Simulation summary

Calculations on Sn4Ti7 (space group R-3m, no. 166) with MACE-MPA-0 (machine-learned potential) yield a volume per atom of 18.9 Å3/atom.

Calculations on Ga4Se3S (space group P63mc, no. 186) with r2SCAN+D3(BJ) yield a volume per atom of 23.8 Å3/atom.

With MACE-MPA-0 (machine-learned potential), we obtain for In2CuAsSe2 (space group I-4m2, no. 119) a volume per atom of 26.9 Å3/atom.

With PET-OMat-S (machine-learned potential), we obtain for Ni2RuWGe2 (space group P4mm, no. 99) a volume per atom of 13.6 Å3/atom.

Calculations on BaVO3 (space group P21/m) with MACE-MPA-0 (machine-learned potential) yield a volume per atom of 18.1 Å3/atom.

Calculations on SnTi3 (space group Pm-3m, no. 221) (under biaxial strain of +0.8% in the (001) plane) with vdW-DF2 yield a volume per atom of 19.0 Å3/atom.

With r²SCAN, we obtain for ScCu5Sb (space group P4/mmm) a volume per atom of 15.7 Å3/atom.

With PET-OMat-S (machine-learned potential), we obtain for YKO2 (space group P63/mmc, no. 194) (P = 10 GPa) a volume per atom of 14.8 Å3/atom.

With PET-MAD-S 1.6 (machine-learned potential), we obtain for SnPb5S5Se (space group Pm, no. 6) (+1% uniaxial deformation along [100]) a volume per atom of 27.3 Å3/atom.

With PET-OMat-S (machine-learned potential), we obtain for Al2MgO4 (space group R3m, no. 160) (-2.4% uniaxial deformation along [11-20]) a volume per atom of 9.6 Å3/atom. Measurements on unstrained Al2MgO4 (Fd-3m) find a volume of 9.42 Å³/atom (diffraction).

With r2SCAN+rVV10, we obtain for AgK5O2Se (space group P4/mmm, no. 123) (-1% uniaxial deformation along [001]) a volume per atom of 27.6 Å3/atom.

With rev-vdW-DF2, we obtain for montroydite (HgO) (space group Pnma, no. 62) (-0.75% uniaxial deformation along [100]) a volume per atom of 16.6 Å3/atom. Measurements on unstrained HgO (Pnma) find a volume of 16.07 Å³/atom (diffraction).

Calculations on Ta5Al (space group C2/m) (at 6 GPa) with HSE yield a volume per atom of 17.3 Å3/atom.

With vdW-DF-cx, we obtain for BaAs2H8 (space group C2/m, no. 12) a volume per atom of 15.4 Å3/atom.

With Stillinger-Weber (force field), we obtain for Zn5Cd3Se4Te4 (space group R3m, no. 160) (-0.75% uniaxial deformation along [0001]) a volume per atom of 27.2 Å3/atom.

With LAK, we obtain for Pb7Si (space group P-4m2, no. 115) a volume per atom of 42.4 Å3/atom.

With GGA-PBEsol, we obtain for TlKI2 (space group R-3m, no. 166) (P = 2 GPa) a volume per atom of 38.0 Å3/atom.

With vdW-DF2, we obtain for Lu4P3Bi (space group Pm-3m) a volume per atom of 25.2 Å3/atom.

With BLYP, we obtain for RhCaO6Br (space group P312, no. 149) (under biaxial strain of +1.2% in the (0001) plane) a volume per atom of 13.5 Å3/atom.

Calculations on Ga5In3As8 (space group R3m, no. 160) (P = 4 GPa) with SevenNet-0 (machine-learned potential) yield a volume per atom of 24.3 Å3/atom.

With rVV10, we obtain for In3Se4 (space group R-3m, no. 166) (P = 3 GPa) a volume per atom of 24.9 Å3/atom.

With rMS-RPBEl, we obtain for FeRuP4 (space group P2/m, no. 10) a volume per atom of 13.5 Å3/atom.

With r²SCAN, we obtain for rutile NbO2 a volume per atom of 11.8 Å3/atom. When NbO2 (I41/a) is measured, the volume is 11.68 Å³/atom (diffraction).

Calculations on Cr4N (space group Pm-3m) with SevenNet-0 (machine-learned potential) yield a volume per atom of 10.9 Å3/atom.